Simulation summary

At the r²SCAN level, orthorhombic TaMoO₅ (space group Pmma, orthorhombic) shows a formation energy of -2.48 eV per atom.
According to WC, monoclinic Ti₄Si₃Ge (space group P2/m, monoclinic) (+3% uniaxial strain along [100]) has a density of states within about 0.2 eV of the Fermi level of 0.568 states/eV per atom, an energy relative to the unstrained cell of 4.546 meV/atom and a uniaxial stress, positive in tension of 3.085 GPa.
According to AM05, cubic W (space group Pm3̄n, cubic) (+2% uniaxial strain along [111]) (remark: doubtful: the average over energy may be far from the value at the Fermi level itself, and can even change the other way) has a density of states within about 0.2 eV of the Fermi level of 0.364 states/eV per atom.
At the DFT-LDA level, tetragonal Ca₂TiGeO₆ (space group I4/m, tetragonal) shows a volume of 10.4 Å³ per atom.
At the GGA-PBEsol level, Mg2Cd3AuCu2 (space group C222) shows a density of states within about 0.2 eV of the Fermi level of 0.232 states/eV per atom.
According to HSE, Sc3Ag2In (space group P4/mmm) has a calculated band gap of 0.00 eV.
According to MACE-MPA-0 (machine-learned potential), trigonal CoCu₄In₃ (space group P3m1, trigonal) has a formation energy of 0.34 eV per atom.
According to GGA-PBEsol, Ca6CTeCl6 (space group P4/mmm) has a formation energy of -1.74 eV per atom.
According to HSE03, orthorhombic Rh₆NiPt (space group Cmmm, orthorhombic) has a density of states within about 0.2 eV of the Fermi level of 0.794 states/eV per atom, a spin polarisation near the Fermi level of 5.13 % and a largest spin moment on one atom of 1.422 μB.
At the r²SCAN level, trigonal Hg₂Cd₆S₇Se (space group P3m1, trigonal) shows a density of 5.491 g/cm³, a mean distance to the nearest neighbour of 2.560 Å, a lattice constant a of 4.199 Å, a lattice constant c of 27.32 Å and a mean distance from the Hg site to its 4 nearest neighbours of 2.584 Å.
According to GGA-PBEsol, cubic inverse perovskite Sr₃SiO has a formation energy of -1.38 eV per atom.
At the rVV10 level, C7H5NO5 (space group P-1) (-0.75% biaxial strain in the (001) plane) shows a volume of 9.6 Å³ per atom. In the lab, unstrained C7H5NO5 (P-1) shows a volume of 9.91 Å³/atom (120 K, diffraction).
According to PBEsol+SOC, tetragonal LaCo₂Zn₂ (space group I4/mmm, tetragonal) (on the lattice of LaPt2Zn2) has a density of states within about 0.2 eV of the Fermi level of 1.262 states/eV per atom, a largest spin moment on one atom of 1.055 μB and a largest orbital moment on one atom, in size of 0.138 μB.
According to r²SCAN, tetragonal Y₄Co₃Pt (space group P4/mmm, tetragonal) has a net magnetic moment of 0.23 μB per atom.
According to BEEF-vdW, hexagonal NiCrSb₂ (space group P6₃/mmc, hexagonal) (on the lattice of NiWSb2) has a density of states within about 0.2 eV of the Fermi level of 0.658 states/eV per atom, a spin polarisation near the Fermi level of -14.95 % and a largest spin moment on one atom of 3.018 μB.
At the SevenNet-l3i5 (machine-learned potential) level, Ir2PtPd (space group P4/mmm) shows a lowest optical phonon at the zone centre (negative if imaginary) of 72.20 cm⁻¹.
According to GGA-PBEsol, Fe5SbAs3 (space group Imm2) (+6.75% shear strain between [001] and [100]) has a density of states within about 0.2 eV of the Fermi level of 0.812 states/eV per atom, a spin polarisation near the Fermi level of -23.15 %, a largest spin moment on one atom of 1.919 μB, an energy relative to the unstrained cell of 14.34 meV/atom and a shear stress of 4.990 GPa.
At the r²SCAN level, rhombohedral PbGe₃Te₄ (space group R3m, rhombohedral) shows an onset of strong absorption (10 per μm) of 1.167 eV, a reflectance at 589 nm of 53.90 %, a refractive index at 589 nm of 5.076, an extinction coefficient at 589 nm of 2.670, a refractive index at 193 nm of 0.811 and an extinction coefficient at 193 nm of 1.900.
At the HSE06+D3(BJ) level, trigonal W₂Re₂S₅Te₃ (space group P3m1, trigonal) (+1% biaxial strain in the (0001) plane) shows a density of states within about 0.4 eV of the Fermi level of 0.290 states/eV per atom.
According to SevenNet-l3i5 (machine-learned potential), rhombohedral Mg₂YBiO₆ (space group R3, rhombohedral) has a volume of 12.7 Å³ per atom.
At the r²SCANh level, InGaB2As4 (space group Cm) (at 5 GPa) shows an onset of strong absorption (10 per μm) of 2.840 eV, a reflectance at 589 nm of 31.55 %, a refractive index at 589 nm of 3.557, an extinction coefficient at 589 nm of 0.148, a refractive index at 193 nm of 2.233 and an extinction coefficient at 193 nm of 3.074.
According to SevenNet-l3i5 (machine-learned potential), orthorhombic IrPt₂Cu₃ (space group Pmmm, orthorhombic) has a bulk modulus of 219 GPa.
At the r²SCAN+rVV10 level, Mo3Pt5 (space group P4/mmm) shows a density of states within about 0.2 eV of the Fermi level of 0.688 states/eV per atom.
According to GW (G0W0 from r²SCAN), rhombohedral Rb₂KAg₃Sb₂ (space group R3̄m, rhombohedral) (-2% biaxial strain in the (10-10) plane) has a calculated band gap of 1.87 eV.
At the rev-vdW-DF2 level, BiBr2I (space group C2/m) shows a bulk modulus of 12 GPa.
According to PBEsol+D3, monoclinic Sb₂SSeTe (space group C2/m, monoclinic) (-1% biaxial strain in the (100) plane) has an energy relative to the unstrained cell of 1.507 meV/atom and a mean in-plane stress, positive in tension of -0.913 GPa.
According to rSCAN, PbVO2H (space group P4/mmm) has a net magnetic moment of 0.00 μB per atom.
At the HSE level, triclinic C₁₄H₁₈Br₂At₂N₂ (space group P1̄, triclinic) (at 1.5 GPa) (remark: doubtful) shows a hole mass (harmonic mean over directions) of 2.145 m_e.
According to HSE, tetragonal AgAlGeS₄ (space group I4̄, tetragonal) (+2% uniaxial strain along [001], other dimensions held) has a calculated band gap of 3.26 eV.
At the SevenNet-0 (machine-learned potential) level, tetragonal V₄Pt₃Co (space group P4/mmm, tetragonal) shows a formation energy of -0.35 eV per atom.
According to HSE, tetragonal Ba₂Li₂STeF₂ (space group P4mm, tetragonal) has an onset of strong absorption (10 per μm) of 4.631 eV, a reflectance at 589 nm of 12.71 %, a refractive index at 589 nm of 2.108, an extinction coefficient at 589 nm of 0.000, a refractive index at 193 nm of 2.183 and an extinction coefficient at 193 nm of 1.560.
According to DFT-LDA, trigonal WTeO₆ (space group P3̄, trigonal) (remark: doubtful: it includes the strain energy of another functional's geometry) has an energy relative to the R-3 order of -5.433 meV/atom.